Calculated properties

Compound  Symmetry  System  Functional  Result  experiment
Mo<sub>2</sub>RuIr<sub>5</sub>Al<sub>4</sub>  #139  +0.8% uniaxial strain along [100]  r²SCAN  density of states within about 0.4 eV of the Fermi level 0.284 states/eV per atom; energy relative to the unstrained cell 1.034 meV/atom; uniaxial stress, positive in tension 2.954 GPa  -
dicobalt carbide  #58  -  r²SCAN  lattice constant a 4.320 Å; lattice constant b 4.321 Å; lattice constant c 2.852 Å; density 8.102 g/cm³; mean distance to the nearest neighbour 1.882 Å  a = 4.447, b = 4.371, c = 2.897 Å (X-ray powder diffraction, on the paper's own axes), density 7.76 g/cm³
InPO4  Cmmm  -  PBEsol+D3(BJ)  computed smallest direct gap 1.052 eV  -
AuSnSb  #198  -  HSE  bulk modulus 79 GPa  -